Bi4O4Se3 (Amm2) / r2SCAN+rVV10 / net magnetic moment μ 0.0 μ_B/atom
SrY9Ga2S8 (P2/m) / DFT-PBEsol / ρ_calc 4.90 g/cm³ / energy relative to competing phases 33 meV per atom / DOS at the Fermi level 0.29 per eV per atom
NpNbC2 (R-3m) / DFT-r2SCAN / shear modulus G 140 GPa / Young modulus 346 GPa
Al4BiSb3 (I-42m) / DFT-HSE06 / computed smallest direct gap 1.65 eV / computed band-gap energy (incl. SOC) 1.19 eV
InSeF (C2/m) / DFT-HSE06 / computed energy band gap 1.9 eV
ScZrFe2RuAl (Cmc21) / DFT-r2SCAN / shear modulus G 66 GPa / Young modulus 171 GPa
Hf2TiO6 (P212121), (120) face / DFT-r2SCAN (remark: may be polar) / E_surf 1.5 J m⁻²
MgNi2Ge (Pnma) / DFT-r2SCAN / formation energy per atom -0.3 eV per atom
celestine (SrSO4) (Pnma) / DFT-r2SCAN / hole effective mass in the heaviest direction 17.24 m_e / splitting between the top two valence bands at the VBM 0.12 eV / smallest separation ΔE_min to the next band for near-edge hole states 0.00 eV / abs(E_v↑ − E_v↓) 0.00 eV
Ca4In7RhO16 (Pm), (101) face / DFT-r2SCAN (remark: may be polar) / E_surf 1.4 J m⁻²
Sr3AlSb2P (Cmce), Zn on Al's site / the study of a defect (r2SCAN+rVV10, against HSE06's band edges, with one trapped carrier's self-interaction removed) / defect formation energy E_f (E_F at midgap, most favorable chemical potentials) 0.60 eV
Na2ZnGeO4 (Pna21) / DFT-HSE06 / computed energy band gap 4.5 eV
Ce8BiTh3O24 (P3m1) / DFT-HSE06 / computed energy band gap 1.0 eV
PdCd15Ge8Si8P32 (P-4) / r2SCANh / computed band-gap energy (incl. SOC) 0.73 eV / ρ_calc 4.32 g/cm³ / energy relative to competing phases 21 meV per atom
Co5ZnGa4 (P4/mmm) / DFT-r2SCAN / maximum local magnetic moment 1.02 Bohr magnetons / saturation magnetization 0.00 T / abs(P(E_F)) 0.00 %
Na2InGaTe4 (I-42m) / r2SCAN+rVV10 / ρ_calc 5.19 g/cm³ / energy relative to competing phases 3 meV per atom / atomization energy per atom 2.96 eV per atom
HgTiO3 (R-3), (11-23) face, on: cation / r2SCAN+U / H2O adsorption energy (ΔE_ads) at a cationic metal or metalloid center -0.74 eV / NH3 adsorption energy (ΔE_ads) at a cationic metal or metalloid center -0.83 eV / H2O adsorption energy minus NH3 adsorption energy on a metal/metalloid cation 0.09 eV
LaAgSe (Pnma) / DFT-r2SCAN / net magnetic moment μ 0.0 μ_B/atom
RaSn12Te13 (P1) / DFT-HSE06 / computed energy band gap 0.7 eV
TlCu4Mg7Al4Se16 (P2) / DFT-r2SCAN / ρ_calc 4.25 g/cm³ / energy relative to competing phases 53 meV per atom / atomization energy per atom 3.64 eV per atom
Ca3Ga3Ge3O14 (P321) / DFT-r2SCAN / computed energy band gap 0.0 eV
tetragonal SrTiO3 (I4/mcm) / G0W0 from r2SCAN / G0W0 onset of fast hole-initiated impact ionisation 14.7 eV / G0W0 electron lifetime at 15 eV above the CBM 1.07 fs / computed E_g (G0W0, as used in the ionization rates) 3.67 eV; vs observed: band gap 3.25 eV (perovskite, single crystal, 8 K, time-gated photoluminescence)
Ag7CrO12 (F-43m) / DFT-r2SCAN / volume 13 Å³/atom
SrNdAlGeO6 (C2/c) / DFT-HSE06 (remark: 4f levels left out) / computed smallest direct gap 5.42 eV / computed band-gap energy (incl. SOC) 5.42 eV